First-principles data

compound; symmetry; theory; result; measured
Sb1 Se1 U1; P4/nmm, No. 129; r2SCAN+rVV10; "magnetisation 0.42 T; spin polarisation at Fermi level 74 %"; saturation moment per atom = 0.56 μB (5 K, spontaneous moment from easy-axis magnetisation)
La-Rh-Ga-Sn compound La2Rh5Ga2Sn; P4/mbm, No. 127; r2SCAN; "colour CIELAB (L*) 76; colour CIELAB (a*) 0.00; colour CIELAB (b*) 9; colour CIELAB (C*) 9"; -
yttrium bismuth arsenide (Y2BiAs); R-3m, No. 166; r2SCAN+rVV10; formation energy -1.46 eV per atom; -
Al2 Ba1 S2 Se2; Cccm, No. 66; HSE06; "calculated least direct gap 4.33 eV; calculated band gap with spin-orbit coupling 4.29 eV"; -